First-principles data

| Compound | Space group | Case | Method | Remark | Result | lab value |
|---|---|---|---|---|---|---|
| hcp Re | P63/mmc | +1.2% biaxial strain in the (0001) plane | PBEsol | - | near-Fermi-level density of states (DOS, window half-width ≈ 0.2 eV) 0.849 states/eV per atom; ħω_p (directional average) 7.484 eV; bare in-plane plasma frequency ω$_p$,ab 6.897 eV; ħω_p,c 8.538 eV; product of resistivity and electron mean free path, averaged over directions 5.780 10⁻¹⁶ Ω m²; ρ$_{0λ}$ within the basal plane 6.683 10⁻¹⁶ Ω m² | - |
| Ti-Ag compound Ti$_2$Ag | I4/mmm | - | PBE | - | volume per atom 17.3 Å^3/atom | - |
| NaCl-type CaS | - | (001)-plane biaxial strain: -1.5% | LDA | - | harmonic mean of the directional hole effective masses 0.442 mₑ; strain energy E$_s$ 5.469 meV per atom; direction-averaged in-plane stress σ$_{ip}$ (positive for tension) -2.834 GPa | - |
| hcp Sc | - | - | r2SCAN | - | ρ$_{ab}$ (phonon-limited, 300 K) 84.05 μΩ-cm; c-axis electron-phonon resistivity at 300 K 34.82 μΩ-cm; electron-phonon coupling constant λ 0.630; electron MFP at 300 K 1.883 nm | resistivity = 70.9 μΩ cm (in the basal plane, 295 K, handbook value), resistivity = 30 μΩ cm (hcp, along c, 298 K) |
| nickel antimonide (NiSb) | P6$_3$/mmc | in the unit cell of NiAs | PBEsol | - | near-Fermi-level density of states (DOS, window half-width ≈ 0.2 eV) 0.293 states/eV per atom; mean Fermi velocity ⟨v$_F$⟩ 9.540 10⁵ m/s; largest local spin magnetic moment μ$_{spin}$ 0.000 μB; ħω_p (directional average) 7.357 eV; bare in-plane plasma frequency ω$_p$,ab 7.566 eV; ħω_p,c 6.919 eV | - |
| lanthanum scandium nitride (La$_3$ScN) | Pm-3m | - | r2SCAN | - | formation energy from the elements -0.60 eV/atom | - |
| Na$_8$S$_3$O | Pm-3m | - | PBE | - | volume per atom 21.3 Å^3/atom | - |
| zinc-blende AlP | - | +1.5% shear deformation between [001] and [110] | PBEsol | without LO-TO splitting | top zone-centre optical mode 437 1/cm | unstrained AlP (F-43m): zone-centre TO phonon = 54.6 meV (300 K) |
| B2 CoAl | Pm-3m | - | LDA | doubtful | mean Fermi velocity ⟨v$_F$⟩ 3.083 10⁵ m/s | - |
| calcium zinc arsenide (CaZn$_2$As$_2$) | P-3m1 | P = 6 GPa | PET-OMAD-S+D3(BJ) (machine-learned potential) | - | volume per atom 18.0 Å^3/atom | CaZn2As2 (P-3m1) at ambient pressure: volume = 21.03 Å³/atom (diffraction) |
| GaAlP2 | I-42d | - | PET-OMAD-S (machine-learned potential) | - | elastic stiffness coefficient c$_{44}$ 57.23 GPa; Poisson's ratio ν$_H$ in the Hill approximation 0.270; Vickers hardness predicted by an empirical model 6.607 GPa; polycrystalline P-wave velocity 6.543 km s⁻¹; aggregate shear-wave velocity V$_S$ 3.672 km s⁻¹; Debye temperature Θ$_D$ from the average sound velocity 446.0 K | - |
| zinc-blende CdS | F-43m | - | PBEsol | - | a-axis length 5.833 angstrom; density 4.836 g/cm³; mean nearest-neighbour distance 2.526 angstrom; average bond length from S to its 4 closest atoms 2.526 angstrom | a = 5.82 Å (cubic, X-ray diffraction), density = 4.82 g/cm³ (cubic) |
| Cu-Al compound CuAl$_3$ | Pm-3m | - | PET-OMAD-S (machine-learned potential) | - | lowest Γ-point phonon frequency excluding acoustic modes (imaginary reported as negative) 100.4 1/cm | - |
| barium cadmium antimonide (BaCd$_2$Sb$_2$) | P-3m1 | - | LDA | - | theoretical band-gap energy 0.00 eV | - |
| Al4PAs3 | I-42m | - | PET-OMAD-S (machine-learned potential) | - | formation energy from the elements -0.46 eV/atom | - |
| D022 NbAl$_3$ | I4/mmm | under uniaxial strain of +2% in the [110] direction, other dimensions fixed | PET-MAD-S 1.6 (machine-learned potential) | - | lowest Γ-point phonon frequency excluding acoustic modes (imaginary reported as negative) 184.2 1/cm | - |
| tungsten nickel boride (W$_2$NiB$_2$) | Immm | - | r2SCAN | - | volume per atom 10.2 Å^3/atom | - |
| Pt | Fm-3m | (001)-plane biaxial strain: +1.2% | GFN1-xTB (tight binding) | - | strain energy E$_s$ 0.411 meV per atom; direction-averaged in-plane stress σ$_{ip}$ (positive for tension) 0.284 GPa | - |
| tantalum niobium phosphide (TaNbP$_2$) | P4/mmm | - | MACE-MPA-0 (machine-learned potential) | - | lowest Γ-point phonon frequency excluding acoustic modes (imaginary reported as negative) -109.1 1/cm | - |
| rock-salt NaBr | Fm-3m | (111) in-plane biaxial strain of +3%, no out-of-plane cell relaxation | PBEsol+D3(BJ) | - | theoretical band-gap energy 4.00 eV | unstrained NaBr (Fm-3m): band gap = 7.7 eV (single crystal) |
| Nb | Im-3m | - | WC | - | theoretical band-gap energy 0.00 eV | band gap = 0 eV (a metal, no gap) |
| rutile-type MgH$_2$ | - | +4.5% shear deformation between [001] and [100] | PBEsol | - | modulus of rigidity (Hill average) 32.30 GPa; Young's modulus (Voigt–Reuss–Hill average) 80.16 GPa; strain energy E$_s$ 2.310 meV per atom; shear stress τ 1.635 GPa; Poisson's ratio ν$_H$ in the Hill approximation 0.241 | - |
| calcite CaCO$_3$ | R-3c | P = 5 GPa | PET-OMat-S (machine-learned potential) | - | volume per atom 11.9 Å^3/atom | CaCO3 (R-3c) at ambient pressure: volume = 12.22 Å³/atom (diffraction) |
| AgCd | Pm-3m | -2.4% uniaxial strain along [111] | PBEsol | - | volume per atom 17.9 Å^3/atom | unstrained AgCd (Pm-3m): volume = 18.46 Å³/atom (diffraction) |
| galena (PbS) | Fm-3m | - | PBEsol | - | average lattice thermal conductivity at 300 K 2.056 W/(m K); average lattice thermal conductivity of the isotopically pure crystal at 300 K 2.059 W/(m K) | thermal conductivity = 0.029 W/(cm K) (rocksalt, 298 K) |
| magnesium silicide (Mg$_2$Si) | Fm-3m | +1.5% [001] uniaxial strain | PBEsol | doubtful: the gap is so narrow that the bands may be crossed or inverted | theoretical minimum direct band gap 1.794 eV | unstrained Mg2Si (Fm-3m): smallest direct gap = 2.17 eV (roughly, at 77 K, by reflectivity) |
| Cd3Pb | Pm-3m | - | PBEsol | - | volume per atom 23.7 Å^3/atom | - |
| AgZnPS4 | I-4 | - | PET-OMat-S+D3(BJ) (machine-learned potential) | without LO-TO splitting | top zone-centre optical mode 523 1/cm | - |
| beryllium hydride (BeH$_2$) | P4$_2$/mnm | - | PBEsol | - | volume per atom 5.6 Å^3/atom | BeH2 (Ibam): volume = 8.09 Å³/atom (diffraction) |
| Au | Fm-3m | - | PBE | - | near-Fermi-level density of states (DOS, window half-width ≈ 0.2 eV) 0.285 states/eV per atom; mean Fermi velocity ⟨v$_F$⟩ 13.65 10⁵ m/s; ħω_p (directional average) 8.817 eV; product of resistivity and electron mean free path, averaged over directions 8.745 10⁻¹⁶ Ω m² | plasma energy = 8.6 eV (Drude fit to optical data) |
| Ga$_2$AlBN$_4$ | P-42m | - | rev-vdW-DF2 | - | formation energy from the elements -0.83 eV/atom | - |
| hexagonal close-packed Y | - | - | PET-OMAD-S (machine-learned potential) | - | modulus of rigidity (Hill average) 21.50 GPa; Young's modulus (Voigt–Reuss–Hill average) 53.83 GPa; elastic stiffness coefficient c$_{11}$ 64.48 GPa; elastic stiffness coefficient c$_{12}$ 19.66 GPa; elastic stiffness coefficient c$_{13}$ 23.05 GPa; elastic stiffness coefficient c$_{33}$ 64.74 GPa | shear modulus = 25.5 GPa (α), Young's modulus = 65 GPa, C11 = 77.9 GPa (hexagonal, single crystal, 298 K, adiabatic), C12 = 28.5 GPa (single crystal, 300 K), C13 = 21 GPa, C33 = 76.9 GPa (hexagonal, single crystal, 298 K, adiabatic) |